Simulation summary

When PtCuAl [F-43m, No. 216] is calculated with EAM (force field), the average volume per atom is 15.3 Å³/atom.
When WZ AlAs is calculated with r²SCAN+D3(BJ), the average volume per atom is 22.6 Å³/atom. When AlAs (F-43m) is measured, the volume is 22.67 Å³/atom (diffraction).
We ran SevenNet-0 (machine-learned potential) on MgZnNI [R3m, No. 160] and found that its average volume per atom is 18.0 Å³/atom.
We ran LDA on LiCa2LaTi4O12 [I4/mmm] (at 16 GPa) and found that its average volume per atom is 10.4 Å³/atom.